Within r2SCAN+rVV10, initially bare a-InGaZnO4 after replacement of 3.4 O/nm² with Cl (2 Cl per O replaced) (1.16 nm² slab cell) (remark: a rebuilt layer, which a real surface needn't reach; from a provisional projection; one patch of a glass that a learned potential made) is found to have an avg. ICOHP (Zn–O back bonds, intact), before modification, surface Zn binding 1 added Cl of -1.88 eV and a mean ICOHP of the intact Zn–O back bonds after modification, for surface Zn bonded to 1 added Cl of -1.69 eV.
the gas-phase dissociative ionization e⁻ + Ni(OH)(acac) → Ni(acac) + OH⁺ + 2 e⁻ (acac: acetylacetonato) was studied in ωB97M-V//ωB97X-D3(BJ) (remark: not checked against measurements), where its thermochemical threshold E_th(0 K) equals 16.51 eV.
Within ωB97M-V without VV10//ωB97X-D3(BJ), gaseous SnF (name: tin monofluoride) is found to have a molecular dipole moment of 2.70 D.
SiH2(CH3)2 on the (110) surface of molybdenum was studied in rev-vdW-DF2 (remark: some starts fell apart, so it may be short-lived), where its ΔZPE of adsorption equals -0.06 eV, its q_Bader(ads) equals -0.54 e, its ΔΦ (after minus before adsorption) at one adsorbate per 1.12 nm² equals -0.47 eV and its highest adsorbate normal-mode frequency (harmonic approximation) equals 3018 cm⁻¹.
Al3 Lu1 in Pm-3m (stoichiometric composition) was studied in PBEsol + transition-state theory with r2SCAN vibrations (remark: the same calculation in r2SCAN missed its lab check on diffusion in compounds; a lower path may exist), where its E_a of the formula-unit net-transport diffusivity (not tracer) at 300 °C equals 4.32 eV, its common logarithm of the net-transport formula-unit diffusivity (not a tracer diffusivity) in cm²/s at 100 °C equals -54.7, its common logarithm of the net-transport formula-unit diffusivity (not a tracer diffusivity) in cm²/s at 300 °C equals -34.4 and its common logarithm of the net-transport formula-unit diffusivity (not a tracer diffusivity) in cm²/s at 400 °C equals -28.7.
Within HSE06, a Br-for-Se substitution (Br_Se) in monoclinic arsenic triselenide in P21/c (4e Wyckoff site, 2 As neighbours, mean distance 2.43 Å) (remark: this method missed its lab check on levels) is found to have an E_ZPL (hole capture, initial charge 0) of 1.09 eV, a relaxation energy for hole capture in charge state 0 of 0.51 eV, an average phonon energy ⟨ħω⟩ for hole trapping at a defect of charge 0 of 11 meV, a Huang–Rhys factor (lower bound) for hole capture in the 0 charge state of 44.9, a classical hole capture barrier from the configuration coordinate diagram (initial charge 0) of 0.16 eV and a luminescence band maximum for radiative capture of a hole by the defect with charge 0 of 0.58 eV.
An O atom (neighbours Ga at 1.86 Å (which has 3 O), Ga at 1.89 Å (4 O), Zn at 2.02 Å (4 O); 3.23 Å from the defect) at an O vacancy holding one H (charge 0; as H on metal; the missing O was bonded to 2 Ga and 1 Zn; nearest metals Zn at 1.8 Å, Ga at 1.9 Å, Ga at 2.1 Å, Zn at 3.4 Å and Ga at 3.5 Å) in amorphous Ga-Zn oxide (Ga:Zn = 1:1) was studied in HSE06 on r2SCAN geometries (remark: not checked against measurements; a learned potential made the glass; this form is never the stable one in HSE06), where its ¹⁷O Fermi contact term equals -48.8 MHz, its ¹⁷O hyperfine principal value (smallest in magnitude) equals -39.6 MHz, its ¹⁷O hyperfine coupling A_yy (intermediate-magnitude principal value) equals -39.9 MHz and its largest-magnitude principal value of the ¹⁷O hyperfine tensor equals -67.1 MHz.
single Ir atom on freestanding pristine monolayer 1T-HfS2 (adsorbed state, relaxed) was studied in r2SCAN+rVV10 (remark: this method missed its lab check), where its out-of-plane distance from the centre plane of the sheet equals 1.94 angstrom.
Zr2Ni2Sn in P4/mbm was studied in r²SCAN (remark: the lattice has imaginary phonons at 295 K in one or more functionals), where its lattice constant a equals 7.078 angstrom and its length of lattice vector c equals 3.4091 angstrom. Experiment gives it a = 7.066, c = 3.414 Å (diffraction).
an extra C atom in amorphous W2N (in one cell, at the most stable site, with nearby atoms W 2.04, W 2.10, W 2.21, W 2.30, W 2.30, W 2.37 Å away) was studied in r²SCAN (remark: a learned potential made the glass), where its AIM charge of C equals -1.52 e, its C partial volume (approx.) equals 4.5 Å³ and its largest displacement of any host atom (here N) equals 1.19 angstrom.
Within HISS, a substitutional nitrogen impurity (N_O) in amorphous In-Ga-Zn-O of composition In:Ga:Zn = 3:1:1 (O site, original bond lengths 1.91 Å (Zn), 2.02 Å (In), 2.03 Å (In)) (remark: a learned potential made the glass; not checked against measurements, and a related check on crystals missed; a single hole may be bound too weakly; one site in one model) is found to have a donor ionization energy (+/0) of 0.84 eV, a charge-state transition level (0/−) under the CBM of 0.84 eV, a charge-state transition level (+/0) referenced to the VBM of 2.28 eV and an acceptor ionization energy (0/−) of 2.27 eV.
Within transition-state theory on optB88-vdW//r2SCAN+rVV10, the reaction N-H* + MoCl5 → N-MoCl4* + HCl at a full inhibitor layer of benzotriazole (bound by benzotriazole + NH2* → C6H4N3* + NH3; 3.4 per nm²) on a-Si3N4 with an areal density of 4.3 per nm² for NH2 and 4.3 per nm² for NH (supercell area 1.16 nm², p_gas = 10 Pa) (remark: not checked against measurements; a higher saddle may lie on the way; an unconfirmed saddle; its edge-sharing tetrahedra may be unusually reactive; one patch of a glass that a learned potential made; the slab has a lower form; with estimated vibrations) is found to have a log k (base 10, k in s⁻¹) for the surface reaction from the adsorbed state at 400 °C of -8.3.